Computed values

tetragonal SrTiO3 in I4/mcm, +2% uniaxial strain along [100] / PBEsol0 / calculated band gap: 3.95 eV [expt.: unstrained SrTiO3 (perovskite, I4/mcm): band gap = 3.26 eV (single crystal, 3 K, optical absorption)]